Simulation summary

Formula	Space group	System	Method	Remark	Result	experiment
Ba$_{4}$SrH$_{4}$(CN$_{2}$)$_{3}$	P4/mbm	-	an estimate of Ce³⁺'s light (PBEsol ΔSCF and a learned potential's force constants, scaled to measurement)	-	estimated Ce³⁺ 5d–4f photoluminescence (PL) energy 1.26 eV	-
GdBO3	Pnma	-	DFT (r2SCAN)	without LO-TO splitting	highest phonon wavenumber at q = 0 (without LO–TO splitting) 1422 cm^-1	-
TiBe2C2	Pnnm	-	DFT (r2SCAN)	-	net magnetization 0.00 μB per atom	-
LiCaN	Pnma	-	hybrid DFT (HSE06)	-	calculated minimum direct band gap 2.42 eV	-
dithallium sulfide	Fd$\bar{3}$m	-	hybrid DFT (HSE06)	-	calculated minimum direct band gap 0.74 eV; calculated E$_{g}$^SOC 0.63 eV	Tl2S (R-3): band gap = 1.2 eV
Ag$_{15}$Al$_{8}$RhB$_{8}$Se$_{32}$	P$\bar{4}$	-	r2SCANh	-	calculated E$_{g}$ 1.55 eV	-
V$_{7}$Si	I4/mmm	-	DFT (r2SCAN)	-	calculated E$_{g}$ 0.00 eV	-
Ag2CuPS4	P-421m	-	the study of doping limits (r2SCAN, against HSE06's band edges)	-	lowest Fermi level attainable by p-type doping, referenced to the VBM -0.52 eV; n-type Fermi-level pinning position below the conduction band edge 1.30 eV	-
LaLuO3	Ibca	(111) surface	DFT (r2SCAN)	-	valence band maximum below the vacuum level 5.07 eV	-
ordered Mg$_{0.5}$Cd$_{0.5}$As$_{2}$	P2$_{1}$/c	-	DFT (r2SCAN)	-	hydrogenic donor binding energy 19.0 meV; hydrogenic donor radius 31.3 angstrom; total (electronic + ionic) dielectric constant ε$_{0}$ for screening of a point charge 12.1	-
Ni$_{3}$Ta$_{7}$O$_{20}$	Cmm2	neutral V$_{\mathrm{O}}$	DFT (r2SCAN)	-	net moment change per monovacancy (ΔM$_{vac}$) -2.06 μ_B	-
Hf2TiO6	P21/c	-	hybrid DFT (HSE06)	-	calculated E$_{g}$ 4.55 eV	-
Ca$_{7}$PbO$_{8}$ (311) surface	Fm$\bar{3}$m	-	DFT (r2SCAN)	-	surface energy 1.23 J m⁻²	-
BaMg2N2	P-3m1	-	r2SCAN+rVV10	-	modulus of elasticity in shear 64 GPa; tensile modulus 157 GPa	-
Mg$_{2}$NBr	Pna2$_{1}$	-	DFT (r2SCAN)	-	mass per unit volume 3.08 g cm⁻³; signed distance to the hull of all other phases (positive above) 96 meV atom⁻¹; cohesive energy per atom 3.51 eV atom⁻¹	-
SrCdHf$_{2}$O$_{6}$	R$\bar{3}$	-	DFT (r2SCAN)	-	average volume per atom 13.9 A^3/atom	-
ordered AcAs$_{0.5}$P$_{0.5}$	P6$_{3}$/mmc	-	G0W0 from r2SCAN (with r2SCAN's spin-orbit coupling added)	-	calculated E$_{g}$^dir (G0W0+SOC) 0.89 eV; smallest vertical gap minus band gap by single-shot GW including spin-orbit effects 0.34 eV	-
MoCd$_{8}$As$_{15}$	P1	-	r2SCAN+rVV10	-	largest atomic magnetic moment 1.93 μ_B; magnetisation μ$_{0M}$ 0.00 T; FM stabilisation energy against the most favourable competing order -6 meV per magnetic atom	-
NiHg$_{3}$	Fmmm	-	DFT (r2SCAN)	-	formation energy per atom 0.04 eV atom⁻¹	-
Zr$_{2}$Ir (332) surface	I4/mcm	-	DFT (r2SCAN)	-	workfunction 3.84 eV	-
pseudobrookite-type dialuminium titanium pentaoxide	-	ion: Cu, by: interstitial, directions: 1	r2SCAN (on a learned potential's structures, which DFT didn't relax again where its forces were small, with any size correction from that potential's own relaxations)	-	diffusion barrier of interstitial copper along the most favourable path 1.25 eV	-
Ga$_{3}$Al$_{4}$SbAs$_{6}$ (11$\bar{2}$3) surface	R3	-	DFT (r2SCAN)	may be polar	surface energy 0.90 J m⁻²	-
Ge$_{2}$As$_{2}$S$_{6}$ClF	P3	-	HSE06+D3	-	net magnetization 0.00 μB per atom	-
CdBe$_{3}$Se$_{4}$	Pmn2$_{1}$	-	r2SCAN+rVV10	-	average volume per atom 19.4 A^3/atom	-